As measured, ZnTe (F-43m) has a highest zone-centre phonon of 177 cm⁻¹ (zinc blende, single crystal, 300 K, off-resonance Raman). PET-OMat-S (machine-learned potential) gives zinc-blende ZnTe (remark: without LO-TO splitting) a highest zone-center phonon of 166 cm-1.

DFT-r2SCAN predicts that InFeO₃ (space group R3̄c) has a density of states within about 0.2 eV of the Fermi level of 0.331 states/eV per atom, a spin polarisation near the Fermi level of -29.08 % and a largest spin moment on one atom of 3.915 μB.

PBE+D3(BJ) predicts that PtSn2 (space group P-3m1) has a density of states within about 0.2 eV of the Fermi level of 0.453 states/eV per atom, a mean Fermi velocity of 9.523 10⁵ m/s, a shear modulus (Hill average) of 21.59 GPa, a Young's modulus (Hill average) of 58.65 GPa, an elastic constant C11 of 86.22 GPa and an elastic constant C12 of 44.82 GPa.

DFT-PBE predicts that PdNiGe (space group P4/nmm) has a density of states within about 0.2 eV of the Fermi level of 0.178 states/eV per atom.

rSCAN predicts that Ta₂WCo₉ (space group P3̄m1) (remark: doubtful: it includes the strain energy of another functional's geometry) has a formation energy of -0.01 eV/atom.

PBE+D3(BJ) gives HfZrS₄ (space group P3̄m1) a lowest optical phonon at the zone centre (negative if imaginary) of 29.57 cm⁻¹ and a mean electronic relative permittivity of 9.611.

PET-OMAD-S (machine-learned potential) gives InFeNP (space group Pmm2) (+3% biaxial strain in (001), no Poisson relaxation) an energy relative to the unstrained cell of 26.39 meV/atom and a mean in-plane stress, positive in tension of 8.689 GPa.

MACE-MPA-0 (machine-learned potential) predicts that La3Mn3Al2C2 (space group P-4m2) (at 4 GPa) has a volume of 18.4 Å³/atom.

SevenNet-l3i5 (machine-learned potential) predicts that NbAlN₂ (space group P6̄) (remark: without LO-TO splitting) has a highest zone-center phonon of 633 cm-1.

Measurements on WSi2 (hexagonal, P6222) find a band gap of 0.4 eV (film, thermal gap from intrinsic region above 800 K, metastable phase, sheet resistivity vs temperature). DFT-r2SCAN gives tetragonal tungsten silicide ([001] axis strained uniaxially by -2%) a calculated band gap of 0.00 eV.

DFT (LDA) predicts that AlYO₃ (space group P3m1) (remark: without LO-TO splitting) has a highest zone-center phonon of 733 cm-1.

r2SCAN+rVV10 gives Nb₂WMoS₈ (space group P6̄m2) ([112̄0] axis strained uniaxially by +0.5%) a calculated band gap of 0.00 eV.